Lattice thermal conductivity at 300 K: calculated and measured

monoclinic Gd2SiO5. Experiment gives 4.5 W/(m K) (thermal conductivity, monoclinic, single crystal, 303 K, undoped) and 3 W/(m K) (thermal conductivity, monoclinic P, single crystal). Calculations give 1.8 W/(m K) with r2SCAN.

orthorhombic MgSiO3 perovskite. Measurements give 5.1 W/(m K) (thermal conductivity, polycrystal, 295 K). Calculations give 16 W/(m K) with r2SCAN and 15.65 W/(m K) with Boltzmann equation in r2SCAN.

tiemannite (HgSe). In the lab it is 1 W/(m K) (thermal conductivity, 300 K). Calculations give 1.492 W/(m K) with PBEsol.

bismuthinite (Bi2S3). Measurements give 0.74 W/(m K) (thermal conductivity, polycrystal, 298 K, approximate, spark plasma sintered, 200-300 nm grains, 96.8% dense). Calculations give 1.4 W/(m K) with r2SCAN+rVV10.

ZnSnSb2 (I-42d). In the lab it is 4.1 W/(m K) (thermal conductivity, polycrystal, 85% dense, 295 K, less the electrons' part, laser flash). Calculations give 12.4 W/(m K) with Boltzmann equation in r2SCAN+rVV10, 10.3 W/(m K) with PBEsol, 12 W/(m K) with r2SCAN+rVV10, 12.68 W/(m K) with r2SCAN and 12.42 W/(m K) with Boltzmann equation in r2SCAN.

hexagonal Mn5Si3. Measurements give 6.69 W/(m K) (thermal conductivity, 293 K). Calculations give 8.5 W/(m K) with r2SCAN.

half-Heusler LiCdSb. In the lab it is 3.2 W/(m K) (thermal conductivity, polycrystal, 303 K, less the electrons' part, laser flash). Calculations give 4.04 W/(m K) with Boltzmann equation in r2SCAN, 4.011 W/(m K) with PBEsol and 4.4 W/(m K) with r2SCAN+rVV10.

hexagonal close-packed Ru. In the lab it is 116.3 W/(m K) (thermal conductivity), 119 W/(m K) (thermal conductivity, hcp, 273 K) and 1.17 W/(cm K), or 117 W/(m K) (thermal conductivity, hcp, 298 K). Calculations give 57 W/(m K) with r2SCAN.